Experiment gives Ga2O3 (R-3c) a refractive index of 2.01 (film, 269 nm, at 633 nm, spectroscopic ellipsometry). HSE06+BSE gives α-gallium(III) oxide [No. 167] (under biaxial strain of -1.2% in the (10-10) plane) a refractive index n at 589 nm with electron-hole interaction of 2.075.

HISS predicts that rhombohedral BiMg2O6Sb [No. 148] has a bulk modulus of 167 GPa.

r2SCAN gives CdAl4P4Te [R3m] an atomic volume of 22.8 Å^3/atom.

PBEsol gives tetragonal Cr7Mo [No. 139] (under biaxial strain of -1% in the (001) plane) a lowest zone-center optical phonon frequency (negative if imaginary) of 180.4 1/cm.

PBEsol gives tetragonal aluminium niobate [No. 119] a Debye temperature from elastic wave velocities of 573.9 K.

PET-OMat-S (machine-learned potential) gives AuIn2Sn [I-4m2] a formation energy from the elements of -0.01 eV per atom.

SCAN+rVV10 gives trigonal barium disilicide (under biaxial strain of -2.25% in the (11-20) plane) a density of states within about 0.2 eV of the Fermi energy of 0.308 states/eV per atom and a ⟨vF⟩ of 5.764 10⁵ m/s.

PBEsol predicts that β-silver aluminum oxide (under biaxial strain of -3.6% in the (001) plane) has a lowest zone-center optical phonon frequency (negative if imaginary) of 53.58 1/cm.

MACE-MPA-0 (machine-learned potential) gives tetragonal Ge5SSe4 [No. 139] a formation energy from the elements of -0.21 eV per atom.

BEEF-vdW gives tetragonal Al2MoPt3 [No. 123] (remark: without LO-TO splitting) a highest phonon wavenumber at q = 0 (without LO–TO splitting) of 329 1/cm.

r2SCAN gives hexagonal LaSiZn [No. 187] (under biaxial strain of +2% in the (0001) plane) an atomic volume of 23.2 Å^3/atom.

PBEsol gives monoclinic Ca2HfP4Zr [No. 10] a formation energy from the elements of -1.31 eV per atom.

MS0 gives cubic AgLuMg2 [No. 216] a density of states within about 0.2 eV of the Fermi energy of 0.586 states/eV per atom and a ⟨vF⟩ of 5.155 10⁵ m/s.

HSE06+D3(BJ) predicts that monoclinic Pt3S3Se5Ti [No. 6] (lattice parameters set to ZrPt3S3Se5 values) has a computed minimum vertical band gap of 0.690 eV.

r2SCAN predicts that cubic RuSi2 [No. 225] has a mass density of 5.843 g/cc, a mean nearest-neighbour distance of 2.439 angstrom, an a of 5.633 angstrom and a mean bond length between the Ru site and its 8 nearest neighbours of 2.439 angstrom.

HSE06 gives tetragonal K2NaNbO8 [No. 121] a computed minimum vertical band gap of 4.767 eV.

v2-sregTM predicts that orthorhombic MnPd5 [No. 65] has a density of states within about 0.2 eV of the Fermi energy of 0.908 states/eV per atom, a spin polarization around the Fermi energy of -10.05 % and a largest atomic spin magnetic moment of 3.974 μB.

PBE0 predicts that hexagonal IrNaTe2 [No. 194] (under biaxial strain of +0.75% in the (0001) plane) has a computed minimum vertical band gap of 1.873 eV, a strain energy of 1.262 meV/atom and a mean in-plane normal stress in the tension-positive convention of 1.040 GPa.

HSE06 gives monoclinic HgPd10Zn [No. 12] a density of states within about 0.4 eV of the Fermi energy of 0.811 states/eV per atom.

HSE06 predicts that trigonal HgMg2S4Zn [No. 156] (at 4 GPa) has a computed bandgap of 2.29 eV.

HSE06 gives orthorhombic Fe2HfMn2Si4Zr [No. 21] (+5.4% shear, axes [010] and [001]) a net magnetization of 1.17 μB per atom.

LDA (VWN) gives BeS [P4/nmm] a computed minimum vertical band gap of 3.076 eV.

DD-r2SCANH gives tetragonal HgMgS4Zn2 [No. 121] a computed bandgap of 3.18 eV.

HSE06 predicts that WSi [P4/nmm] (-1% uniaxial strain along [100]) has a density of states within about 0.2 eV of the Fermi energy of 0.203 states/eV per atom, a ⟨vF⟩ of 5.248 10⁵ m/s, a strain energy of 1.297 meV/atom and an applied uniaxial stress (σ > 0 for tension) of -2.891 GPa.